Formula  Space group  Theory  Result  expt.
orthorhombic TiVCo  Cmcm, No. 63  r²SCAN  saturation magnetization 0.24 T; spin polarization at the Fermi level 46 %  -
monoclinic SrFeF$_4$  C2/c, No. 15  r2SCAN+U  saturation magnetization 0.54 T  -
Hf27P16  Immm  r²SCAN  saturation magnetization 0.012 T; spin polarization at the Fermi level 3 %  -
monoclinic LaNi$_2$O$_4$  C2/c, No. 15  r2SCAN+U  saturation magnetization 0.42 T  -
orthorhombic CaBiMn$_2$O$_6$  Pmn2$_1$, No. 31  r2SCAN+U  saturation magnetization 0.73 T; spin polarization at the Fermi level 100 %  -
Cs2PaS3  Cmcm  r2SCAN+rVV10  saturation magnetization 0.052 T  -
ZrSnS2  P63/mmc  r²SCAN  saturation magnetization 0.085 T; spin polarization at the Fermi level 53 %  -
tetragonal VCo$_2$Pt  P4/mmm, No. 123  r²SCAN  saturation magnetization 0.21 T; spin polarization at the Fermi level -90 %  -
tetragonal Rb$_3$Cr$_2$Cl$_7$  I4/mmm, No. 139  r2SCAN+U+rVV10  saturation magnetization 0.29 T; spin polarization at the Fermi level 100 %  -
K2Ce2CrSe6  C2/m  r2SCAN+rVV10  saturation magnetization 0.14 T; spin polarization at the Fermi level 100 %  -
orthorhombic TiCoNiIr  Pmmm, No. 47  r²SCAN  saturation magnetization 0.35 T; spin polarization at the Fermi level -46 %  -
tetragonal FrAmSe$_4$  P4/nbm, No. 125  r2SCAN+rVV10  saturation magnetization 0.39 T; spin polarization at the Fermi level 84 %  -
tetragonal EuGa$_4$  I4/mmm, No. 139  r²SCAN  saturation magnetization 0.80 T; spin polarization at the Fermi level 36 %  saturation moment per atom 1.4 μB (BaAl4-type tetragonal, single crystal, in a saturating field, 2 K, isothermal magnetisation)
orthorhombic FeCo$_3$Pt$_4$  Pmma, No. 51  r²SCAN  saturation magnetization 1.18 T; spin polarization at the Fermi level -25 %  -
cubic Sr$_3$Rh$_4$Sb$_4$  I-43m, No. 217  r²SCAN  saturation magnetization 0.082 T; spin polarization at the Fermi level 36 %  -
monoclinic NiICl$_4$  C2/c, No. 15  r2SCAN+U+rVV10  saturation magnetization 0.074 T; spin polarization at the Fermi level 97 %  -